{"compound": "GeSiTa", "space_group": "No. 26", "method": "PBEsol", "formation energy per atom [eV per atom]": -0.33}
{"compound": "CsHgSe₃Y", "space_group": "No. 63", "system": "+1% (001) biaxial strain", "experiment": "unstrained CsHgSe3Y (Cmcm): volume 30.65 Å³/atom (153 K, diffraction)", "method": "r2SCAN", "volume [Å³ per atom]": 32.5}